Computed values

Crystal  Space group  Case  Functional  Remark  Result  expt.
B2AlAsSb2  P3m1  neutral aluminum vacancy, 24-atom cell, from the pure elements  PBE  doubtful: it includes the strain energy of another functional's geometry  defect formation energy 1.53 eV  -
rock-salt HfN  Fm-3m  -  PBE  -  volume 11.7 Å³ per atom  volume = 11.53 Å³/atom (diffraction)
Mn2V2O7  C2/m  -  LDA  -  Voigt–Reuss–Hill shear modulus 47.47 GPa; Hill Young's modulus EH 128.1 GPa; maximum local spin moment 3.518 μB; ν (Hill average) 0.349; speed of sound (longitudinal, polycrystalline) 6.952 km/s; transverse sound velocity vt of the polycrystalline aggregate 3.346 km/s  Mn2V2O7 (alpha, triclinic, P-1): ordered moment = 5.19 μB (single crystal, for Mn, 4 K, single-crystal neutron diffraction refinement)
Hf5ZrN4  Pm  -  PET-MAD-S 1.6 (machine-learned potential)  -  volume 14.0 Å³ per atom  -
M'-yttrium tantalate  P2/c  chlorine atom occupying an oxygen lattice site (4-fold site), 1 in 16  r2SCAN  -  calculated largest Eg near the Fermi energy 3.552 eV; calculated highest occupied to lowest unoccupied eigenvalue gap 0.838 eV  YTaO4 (P2/c): optical gap = 5.1 eV (at an unstated temperature, from absorption and luminescence, on a powder)
gamma-gallium selenide  R3m  -  PET-OMAD-S+D3(BJ) (machine-learned potential)  -  formation energy -0.52 eV per atom  GaSe (phase not stated): formation enthalpy = -35 kcal/mol (298 K, combustion calorimetry)
gold (Au)  Im-3m  -  WC  -  density of electronic states g(E) within roughly 0.4 eV on either side of the Fermi level 0.277 states/eV per atom  -
alpha-aluminum oxide  R-3c  -  PBE0@PBE  -  calculated largest Eg near the Fermi energy 8.649 eV; calculated highest occupied to lowest unoccupied eigenvalue gap 8.649 eV  band gap = 9.0 eV (sapphire, 300 K)
ordered Mg0.5Zn0.5Sn0.5Ge0.5O3  R3  -  SevenNet-l3i5 (machine-learned potential)  -  bulk modulus B0 134 GPa  -
(10-10)-oriented NiAs-type titanium monosulfide surface  -  8.5 Å film  PBE  -  specific surface energy 1.07 J/m2  -
Fe2PBr  P4mm  freestanding sheet, 1 layer  PET-OMat-S (machine-learned potential)  doubtful: it includes the strain energy of another functional's geometry  formation energy -0.09 eV per atom  -
CoLuTeSe  P3m1  -  LDA  -  lattice constant a 3.736 angstrom; c lattice constant 6.271 angstrom; D_calc 9.651 g/cm³; mean nearest-neighbor separation 2.555 angstrom; minimum interatomic distance 2.467 angstrom  -
ordered LaCI0.5Br0.5  -  freestanding sheet  PBEsol  -  lattice constant a 4.064 angstrom; lattice parameter b 7.463 angstrom; out-of-plane distance between the outermost atoms 7.073 angstrom  -
(1 0 0)-oriented AlIn2Sb3 surface  I-4m2  9.2 Å film  PBE  -  EA 3.85 eV  -
(11-20)-oriented 211 MAX phase vanadium aluminum carbide surface  -  7.2 Å film  PBEsol  -  mean nearest-neighbor separation 2.122 angstrom; extent of the slab's atomic coordinates along the surface normal 5.860 angstrom; minimum interatomic distance 1.911 angstrom  -
BiNb6Sb  Pm-3  silicon atom occupying an antimony lattice site, 1 in 4  r2SCAN  -  substitution energy E_sub 0.02 eV  -